Computed values

According to r²SCAN, CoRu2PdGe4 (Pm) has a magnetic moment per atom of 0.07 μB per atom.
Measurements on MnCo2Al (Fm-3m) find a saturation moment per atom of 1.018 μB. At the OFR2 level, MnCo2Al (Fm-3m) shows a magnetic moment per atom of 1.00 μB per atom.
According to r²SCAN, RaCrS2 (P4/nmm) has a magnetic moment per atom of 1.00 μB per atom.
At the GGA-PBEsol level, BaSrCo4O8 (P-31m) (remark: not the ground state) shows a magnetic moment per atom of 0.44 μB per atom.
According to HSE12s, Fe6GaAl (P4/mmm) has a magnetic moment per atom of 2.21 μB per atom.
At the HSE level, FeRuPt4Ni4 (P4mm) (+1.5% biaxial strain in the (110) plane, other dimensions held) shows a magnetic moment per atom of 1.09 μB per atom.
According to DFT-LDA, Ni3Pd3Ga2 (Pmmm) has a magnetic moment per atom of 0.10 μB per atom.
At the BEEF-vdW level, Ru6Cd5P (Immm) (20 GPa) shows a magnetic moment per atom of 0.14 μB per atom.
According to GGA-PBEsol, Cs2MnF5 (P4/mmm) (+1.5% biaxial strain in the (001) plane, other dimensions held) (remark: not the ground state) has a magnetic moment per atom of 0.50 μB per atom.
According to r²SCAN, UFeGa (P-62m) (remark: doubtful) has a magnetic moment per atom of 0.20 μB per atom.
According to r²SCAN+SOC, Cr2Se2ClI (Pmm2) (+3% biaxial strain in the (001) plane, other dimensions held) has a magnetic moment per atom of 1.00 μB per atom.
At the MS0 level, CoAu7Si2 (I4/mmm) (remark: doubtful: the run may have ended in a false, metastable or unconverged electronic or spin state) shows a magnetic moment per atom of 0.21 μB per atom.